{"compound": "Cu3TeS3Cl", "space_group": "#160", "system": "neutral vacant copper site (Va_Cu), supercell of 32 atoms", "method": "PBE+D3", "theoretical widest band gap in the vicinity of the Fermi level [eV]": 0.936, "theoretical occupied-unoccupied gap [eV]": 0.000}
{"compound": "Sn4S5Se3", "space_group": "#160", "system": "gallium dopant on a tin site (Ga_Sn) (next to 4 S and 2 Se), x_Ga = 12.5%", "method": "r2SCAN meta-GGA", "remark": "doubtful", "theoretical widest band gap in the vicinity of the Fermi level [eV]": 0.538, "experiment": "undoped SnS1.25Se0.75 (alloy, P-3m1): optical gap = 1.71 eV (300 K, piezoreflectance)"}
{"compound": "Cd4Zn2S3Se3", "space_group": "#156", "system": "neutral vacant selenium site (Va_Se) (next to 4 Cd), supercell of 36 atoms", "method": "GGA-PBE", "theoretical widest band gap in the vicinity of the Fermi level [eV]": 0.986, "theoretical occupied-unoccupied gap [eV]": 0.986}
{"compound": "Mg2GaAl3O8", "space_group": "R-3m", "system": "neutral Al vacancy, 28-atom cell", "method": "r2SCAN+D3(BJ)", "theoretical widest band gap in the vicinity of the Fermi level [eV]": 4.048, "theoretical occupied-unoccupied gap [eV]": 0.000}
{"compound": "Sc2Ge2S5", "system": "bromine dopant on a sulfur site (Br_S) (next to 3 Sc) in a sheet, 1/20 substitution", "method": "GGA-PBE", "remark": "doubtful: the moment doesn't fit the electron count, so bands are partly filled on this k-mesh", "theoretical widest band gap in the vicinity of the Fermi level [eV]": 0.855, "theoretical occupied-unoccupied gap [eV]": 0.000}
{"compound": "TiSi3C4", "space_group": "#156", "method": "DFT-LDA", "theoretical widest band gap in the vicinity of the Fermi level [eV]": 1.030, "theoretical occupied-unoccupied gap [eV]": 1.030}
{"compound": "ilmenite-type calcium tin oxide", "system": "neutral lithium in an interstitial position (Li_i), supercell of 30 atoms", "method": "GGA-PBE", "theoretical widest band gap in the vicinity of the Fermi level [eV]": 3.061, "theoretical occupied-unoccupied gap [eV]": 0.000, "experiment": "undoped CaSnO3 (R-3): band gap = 4.4 eV (powder, optical absorption)"}
{"compound": "GeSi5N8", "space_group": "#6", "system": "sulfur dopant on a nitrogen site (S_N) (site 6 of 8), 1/24 substitution", "method": "PBE+D3(BJ)", "theoretical widest band gap in the vicinity of the Fermi level [eV]": 3.255, "theoretical occupied-unoccupied gap [eV]": 0.000}
{"compound": "MgZnSe2", "space_group": "#160", "system": "aluminum dopant on a zinc site (Al_Zn), 1/7 substitution", "method": "GGA-PBE", "theoretical widest band gap in the vicinity of the Fermi level [eV]": 1.451, "theoretical occupied-unoccupied gap [eV]": 0.000}
{"compound": "cadmium sulphide (CdS)", "space_group": "#119", "system": "manganese dopant on a cadmium site (Mn_Cd), 25% Mn-doped, under +2% (001) epitaxial strain", "method": "r2SCANh", "theoretical widest band gap in the vicinity of the Fermi level [eV]": 1.685, "theoretical occupied-unoccupied gap [eV]": 1.685, "net spin magnetization integrated over the cell [μB]": 5, "largest on-site spin moment [μB]": 4.443, "experiment": "undoped CdS (P63mc): band gap = 2.4 eV (bulk)"}
{"compound": "VCoSi", "space_group": "F-43m", "method": "B3LYP", "theoretical widest band gap in the vicinity of the Fermi level [eV]": 1.820, "theoretical occupied-unoccupied gap [eV]": 1.820}
{"compound": "GeBi4Te7", "space_group": "#164", "system": "neutral vacant tellurium site (Va_Te) (site 4 of 4), supercell of 36 atoms", "method": "rVV10", "theoretical widest band gap in the vicinity of the Fermi level [eV]": 0.291, "theoretical occupied-unoccupied gap [eV]": 0.291, "experiment": "undoped GeBi4Te7 (P-3m1): band gap = 0.21 eV (electrical resistivity)"}